ZnSe (ε_[110] = +0.75%, uniaxial) was studied in CHGNet 0.3.0 (machine-learned potential), where its mean atomic volume equals 23.7 Å^3/atom. Experimentally, unstrained ZnSe (F-43m) has a volume of 22.76 Å³/atom (diffraction).

Ga3InPSb2As (Pmm2) (ε_[001] = -1%, uniaxial) was studied in r2SCAN+D3(BJ)-ATM, where its mean atomic volume equals 26.0 Å^3/atom.

Within HSE06 hybrid DFT, ZnSc4P4S (R3m) is found to have a mean atomic volume of 24.9 Å^3/atom.

Within r2SCAN+D3(BJ), MgTe (P4/nmm) is found to have a mean atomic volume of 31.1 Å^3/atom. In the lab, MgTe (P63mc) shows a volume of 32.42 Å³/atom (diffraction).

MgPbSSe (C2/m) was studied in GAM, where its mean atomic volume equals 25.1 Å^3/atom.

SnAu4Sb (C2/m) was studied in DFT (PBEsol), where its mean atomic volume equals 20.6 Å^3/atom.

Within r2SCAN meta-GGA, In2Rh3Mg (P-3m1) is found to have a mean atomic volume of 15.9 Å^3/atom.

Ga7As6Sb (I-4m2) was studied in DFT (PBEsol), where its mean atomic volume equals 23.5 Å^3/atom.

Within HSE06 hybrid DFT, In4BAs2PSb2 (Cm) (-0.8% biaxial strain in the (001) plane) is found to have a mean atomic volume of 26.4 Å^3/atom.

SnSrAg2Cl6 (R3) was studied in rev-vdW-DF2, where its mean atomic volume equals 27.7 Å^3/atom.

Within HSE06+D3(BJ), Bi4Se2S (R-3m) (at 3 GPa) is found to have a mean atomic volume of 26.6 Å^3/atom.

Within r2SCAN meta-GGA, Al3ScZn2O8 (R-3m) is found to have a mean atomic volume of 10.0 Å^3/atom.

Within r2SCAN+SOC, Pd2NbTa (P4mm) is found to have a mean atomic volume of 16.5 Å^3/atom.

Within DFT (PBEsol), NiMgO2 (I4_1/amd) (remark: not the ground state) is found to have a mean atomic volume of 9.1 Å^3/atom.

MoRu2Si (P4/mmm) was studied in r2SCAN meta-GGA, where its mean atomic volume equals 13.4 Å^3/atom.

Within HSE06 hybrid DFT, ZnPd3 (P-6m2) is found to have a mean atomic volume of 14.7 Å^3/atom.